DFT results

Within GFN1-xTB (tight binding), B1 GaN is found to have a volume of 11 Å3/atom. In experiments on GaN (P63mc), the volume is 11.52 Å³/atom (diffraction). Within DFT-PBEsol, orthorhombic PbIn2O4 [Ama2, No. 40] (strained +1.5% in shear between [001] and [010]) is found to have a calculated smallest direct gap of 2.464 eV. TeMoO6 [P4/mmm] (at 4.5 GPa) was studied in PET-OMAD-S (machine-learned potential), where its volume equals 14 Å3/atom. Within DFT-PBE, Cr3Si-type Nb3Os (ε = +2% along [001], all other strain components zero) is found to have an average distance from each atom to its closest neighbor of 2.667 Å, a min. Os–1NN distance of 2.883 Å and a maximum first-shell Os–neighbour separation r_max of 2.930 Å. monoclinic TiSiC2 [Cm, No. 8] (ε_biax = -1.2% in the (001) plane) was studied in DFT-PBE, where its hole effective mass (harmonic mean over directions) equals 0.883 m_0, its energy relative to the unstrained structure equals 3.598 meV/atom and its half-trace of the in-plane stress tensor (compression negative) equals -4.101 GPa. hexagonal ReSSe [P-6m2, No. 187] was studied in r2SCAN+rVV10, where its average DOS within approximately ±0.2 eV of the Fermi level equals 0.824 states/eV per atom. rhombohedral Sn4Si [R-3m, No. 166] was studied in DFT (r2SCAN), where its volume equals 32 Å3/atom. Within DFT-PBEsol, tetragonal KLaSn2O6 [P4/mmm, No. 123] ((001) plane strained biaxially by +2.4%, remaining dimensions unchanged) is found to have a calculated smallest direct gap of 1.428 eV.